DFT results

β-Ge3N4 (P63/m) was studied in LDA, where its theoretical band gap Eg equals 2.25 eV. Nb3Mo3PtAl (Pmm2) was studied in PET-OMat-S (machine-learned potential), where its softest optical mode frequency at q = 0 (negative if unstable) equals 103.7 cm⁻¹. When unstrained Si3N4 (P31c) is measured, the optical gap is 5.6 eV (powder, diffuse reflectance edge). α-Si3N4 (P31c) (+2% biaxial strain in the (0001) plane) was studied in PBEsol, where its theoretical lowest direct band-gap energy E_dir equals 4.181 eV. HfPtSi (F-43m) was studied in rev-vdW-DF2, where its effective mass of electrons equals 1.05 m₀. Within PET-OMat-S (machine-learned potential), Co3Cu4 (R-3m) (+3% biaxial strain parallel to (0001)) is found to have a total energy per atom referenced to zero strain of 20.48 meV/atom and a mean in-plane normal stress in the tension-positive convention of 9.064 GPa. MoTi2Si6 (P-3m1) (at 5 GPa) was studied in PBE, where its atomic volume equals 15.3 A^3/atom. Measurements on CuAlS2 (I-42d) find a volume of 18.57 Å³/atom (diffraction). CuAlS2 (Pmn21) was studied in PBE, where its atomic volume equals 19.0 A^3/atom. ordered HfSnSe1.5S2.5 (Cm) (+1.5% [010]/[100] shear strain) was studied in PBE+D3(BJ), where its total energy per atom referenced to zero strain equals 0.529 meV/atom and its shearing stress equals 0.493 GPa.